Computed values

Within CHGNet 0.3.0 (machine-learned potential), WZ indium(III) arsenide is found to have an average volume per atom of 29.7 Å3/atom. In the lab, InAs (F-43m) shows a volume of 27.79 Å³/atom (diffraction).

Within DFT-PBEsol, zinc-blende ZnS (-1% biaxial strain parallel to (001)) is found to have an average volume per atom of 19.1 Å3/atom. In experiments on unstrained ZnS (F-43m), the volume is 19.09 Å³/atom (diffraction).

Zr₃Te₂S (R32, rhombohedral) (+0.8% biaxial strain parallel to (0001)) was studied in DFT-PBE, where its average volume per atom equals 22.3 Å3/atom.

NaAlTe₂ (P3m1, trigonal) was studied in SevenNet-0 (machine-learned potential), where its average volume per atom equals 35.5 Å3/atom.

ZrMoN₂ (P6̄m2, hexagonal) was studied in DFT-PBEsol, where its average volume per atom equals 12.6 Å3/atom.

Within DFT-PBE, HfGe₃O₈ (Immm, orthorhombic) is found to have an average volume per atom of 10.6 Å3/atom.

AlGaN2 (P3m1) was studied in DFT-PBEsol, where its average volume per atom equals 10.9 Å3/atom.

Pb₃P₂As₄I₄ (P3m1, trigonal) was studied in PET-OMAD-S (machine-learned potential), where its average volume per atom equals 33.9 Å3/atom.

Hf₆Ni₇Ga₁₆ (Fm3̄m, cubic) was studied in DFT-PBE, where its average volume per atom equals 15.2 Å3/atom.

L12 TiRh₃ was studied in DFT-PBEsol, where its average volume per atom equals 13.7 Å3/atom. As measured, it has a volume of 13.96 Å³/atom (diffraction).

Within RPBE, rock-salt scandium mononitride (Fm3̄m, cubic) is found to have an average volume per atom of 11.7 Å3/atom. As measured, ScN (Fm-3m) has a volume of 10.94 Å³/atom (diffraction).

Within DFT-PBEsol, ordered Si₀.₅Ge₀.₂₅Sn₀.₂₅ (R3m, rhombohedral) is found to have an average volume per atom of 24.0 Å3/atom.

Within rVV10, GaB₃N₂P₂ (Pmm2, orthorhombic) is found to have an average volume per atom of 14.0 Å3/atom.

Ta₂Nb₂CN₃ (I4/mmm, tetragonal) (at a pressure of 10 GPa) was studied in CHGNet 0.3.0 (machine-learned potential), where its average volume per atom equals 10.7 Å3/atom.

Within PET-OMat-S (machine-learned potential), MnNbSn₂ (P2₁, monoclinic) is found to have an average volume per atom of 19.6 Å3/atom.

Within MACE-MPA-0 (machine-learned potential), V₅P₄Br₄ (Cm, monoclinic) (+2% biaxial strain parallel to (001)) is found to have an average volume per atom of 20.5 Å3/atom.

Hf2ZrS2Se4 (Cm) (at 8 GPa) was studied in PBE+D3(BJ), where its average volume per atom equals 20.3 Å3/atom.

AlW₃ (P2/m, monoclinic) was studied in SevenNet-0 (machine-learned potential), where its average volume per atom equals 15.8 Å3/atom.

6R-calcium disilicide was studied in LAK, where its average volume per atom equals 22.0 Å3/atom. In the lab, CaSi2 (P-3m1) shows a volume of 22.25 Å³/atom (diffraction).

Within DFT-PBEsol, ZrPt₆Si₆ (P6/mmm, hexagonal) is found to have an average volume per atom of 15.4 Å3/atom.

ZrMn₄Al₈ (I4/mmm, tetragonal) (at a pressure of 8 GPa) was studied in DFT-r2SCAN, where its average volume per atom equals 13.3 Å3/atom.

A15 trimolybdenum silicide (Pm3̄n, cubic) was studied in PET-OMAD-S (machine-learned potential), where its average volume per atom equals 14.3 Å3/atom. Experiment gives Mo3Si (Pm-3n) a volume of 14.64 Å³/atom (diffraction).

CrMoO₆ (Imma, orthorhombic) (at a pressure of 4.5 GPa) was studied in PET-OMAD-S (machine-learned potential), where its average volume per atom equals 12.8 Å3/atom.

Within DFT-PBE, ordered Sc₀.₂₅In₀.₂₅Al₀.₅N (P3m1, trigonal) (at a pressure of 4.5 GPa) is found to have an average volume per atom of 12.7 Å3/atom.